PET-MAD-S 1.6 (machine-learned potential) run on LuLiCl4 [I4_1/a] finished: Hill shear modulus = 10.83 GPa, VRH-averaged elastic modulus E = 29.93 GPa, elastic stiffness constant C11 = 69.83 GPa, elastic stiffness constant C12 = 25.06 GPa, elastic stiffness constant C13 = 28.37 GPa, elastic stiffness constant C33 = 77.60 GPa
rMS-RPBEl run on CuCo8Hf3 [R3m] (remark: doubtful: it includes the strain energy of another functional's geometry) finished: formation energy per atom = -0.30 eV atom⁻¹
r²SCAN+D3(BJ) run on C5H8F4N2O [C2/c] (remark: doubtful) finished: effective mass of electrons = 2.79 mₑ
HSE06+BSE run on SrAsH [R3m], -1.5% biaxial strain in the (0001) plane finished: median photon energy hν for optical transitions = 3.921 eV
PBEsol+D3(BJ) run on CdCu2GeSe2Te2 [C2] (remark: doubtful: it includes the strain energy of another functional's geometry) finished: formation energy per atom = -0.12 eV atom⁻¹
GGA-PBEsol run on AlPtV [P6_3/mmc], spins alternating (0001) planes (remark: doubtful) finished: total magnetic moment per atom = 0.00 Bohr magnetons per atom
B1WC run on PdRuHf2P2 [P-4m2] finished: calculated band gap Eg = 1.44 eV
GGA-PBEsol run on CuBaTe2 [P4/nmm] finished: density of states within about 0.2 eV of the Fermi energy = 0.215 states/eV per atom, Hill shear modulus = 16.43 GPa, VRH-averaged elastic modulus E = 43.47 GPa, elastic stiffness constant C11 = 64.03 GPa, elastic stiffness constant C12 = 46.74 GPa, elastic stiffness constant C13 = 20.34 GPa
LAK run on Ga5NiMn4 [P4/mmm], on the lattice of Mn4NiAl5 finished: calculated band gap Eg = 0.00 eV
r²SCAN+rVV10 run on C2Cl4N3P [Cmcm], -2% uniaxial strain along [001] (remark: doubtful) finished: effective mass of electrons = 3.52 mₑ
SevenNet-l3i5 (machine-learned potential) run on B19 PdTi [Pmma] finished: V/N = 15.8 Å³/atom; vs measured: PdTi (Pm-3m): volume = 16.08 Å³/atom (diffraction)
evGW@r²SCAN run on CrW2Se4Te2 [P3m1], +0.75% biaxial strain in the (0001) plane finished: calculated band gap Eg = 0.64 eV
r2SCAN meta-GGA run on RhRbSe2 [R-3m] finished: calculated band gap Eg = 1.03 eV
r2SCAN meta-GGA run on Al2Ti [I4_1/amd] finished: density of states within about 0.4 eV of the Fermi energy = 0.417 states/eV per atom
HSE06 hybrid DFT run on IrV3N [Pm-3m] finished: calculated band gap Eg = 0.00 eV
r²SCANh run on MoSbF6 [P-3] (remark: not the ground state; doubtful: it includes the strain energy of another functional's geometry) finished: energy relative to the ordered R-3 structure = 35.61 meV per atom
GGA-PBEsol run on AuBa [Pnma], -0.75% uniaxial strain along [010] finished: density of states within about 0.2 eV of the Fermi energy = 0.629 states/eV per atom, elastic strain energy = 0.122 meV per atom, uniaxial stress (+ tensile, − compressive) = -0.192 GPa
WC run on Pt2Nb [Fd-3m] (remark: doubtful: it includes the strain energy of another functional's geometry) finished: formation energy per atom = -0.29 eV atom⁻¹
HSE06 hybrid DFT run on Al2InNAs2 [P3m1], on the lattice of InGa2NAs2 finished: density of states within about 0.4 eV of the Fermi energy = 0.063 states/eV per atom
EAM (force field) run on Co2Pt2Cu3 [R3m] finished: bulk elastic modulus = 162 GPa
r²SCAN+D4 run on zinc blende CdS [F-43m], +1.5% shear strain between [110] and [001] finished: harmonic mean of the directional hole effective masses = 0.351 mₑ, elastic strain energy = 0.444 meV per atom, stress in shear = 0.382 GPa; vs measured: unstrained CdS (phase not stated): hole mass = 0.8 m_e (weighted average)
CAM-B3LYP run on Sn2MgSe3 [C2/c] (remark: doubtful: it includes the strain energy of another functional's geometry) finished: energy relative to the ordered Immm structure = 4.474 meV per atom
rVV10 run on CClN [I4mm] (remark: without LO-TO splitting) finished: highest phonon wavenumber at q = 0 (without LO–TO splitting) = 2173 cm^-1; vs measured: CClN (Pmmn): highest zone-centre phonon = 2210 cm⁻¹ (polycrystal, 78 K, Raman)
DFT-LDA run on ZrRb2I3Br3 [R-3m], at 1 GPa finished: calculated direct gap Eg,dir = 1.695 eV
r2SCAN meta-GGA run on SnAl2BaO6 [P4/mmm] finished: V/N = 10.7 Å³/atom
HSE06 hybrid DFT run on TiCdO3 [Pna2_1] finished: calculated band gap Eg = 3.82 eV; vs measured: TiCdO3 (phase not stated): band gap = 2.8 eV
PET-OMat-S (machine-learned potential) run on AgPd5AlGa [I4mm] finished: formation energy per atom = -0.52 eV atom⁻¹
PBEsol+DMFT run on MnNi3La2Si4 [P-4m2] finished: calculated band gap Eg = 0.00 eV
r2SCAN meta-GGA run on AgCo3Al4 [P4/mmm] finished: elastic stiffness constant C33 = 167.8 GPa, elastic stiffness constant C44 = 97.24 GPa, Hill-averaged Poisson ratio = 0.286, aggregate compressional wave velocity VP = 6.352 km s⁻¹, transverse elastic wave velocity in the polycrystal = 3.475 km s⁻¹, ΘD (elastic) = 497.5 K
r2SCAN meta-GGA run on Cu3Cd4 [I4/mmm] (remark: without LO-TO splitting) finished: highest phonon wavenumber at q = 0 (without LO–TO splitting) = 196 cm^-1
r2SCAN meta-GGA run on TiCa2O4 [P4_122], +0.5% uniaxial strain along [001] finished: effective mass of electrons = 1.44 mₑ
DFT-LDA run on tetragonal HfSrO3 [I4/mcm], +1.5% uniaxial strain along [110] finished: effective mass of electrons = 0.60 mₑ